DFT results

Ta3SnS6 (P63/mcm), -2% biaxial strain in the (11-20) plane by DFT-PBEsol => average volume per atom 19.9 A^3/atom
hexagonal W₆AlSiC₄ (#187), uniaxial [11̄00] strain of -1% by MACE-MPA-0 (machine-learned potential) => average volume per atom 12.0 A^3/atom
hexagonal FeSe (iron monoselenide) (#194) by DFT-PBEsol => average volume per atom 14.7 A^3/atom [lab value: volume 17.02 Å³/atom (diffraction)]
MoPb2 (P6222) by AM05 => average volume per atom 21.4 A^3/atom
trigonal InAl₂Bi₃ (#156) by PET-MAD-S 1.6 (machine-learned potential) => average volume per atom 34.2 A^3/atom
rhombohedral SnTiN₂ (#166), at 15 GPa by DFT-PBEsol => average volume per atom 11.1 A^3/atom
orthorhombic GaAl₄P₅ (#44), uniaxial [010] strain of -0.5% by DFT (r2SCAN) => average volume per atom 20.5 A^3/atom
trigonal PbGe₇ (#156), at 3 GPa by PET-OMAD-S (machine-learned potential) => average volume per atom 23.7 A^3/atom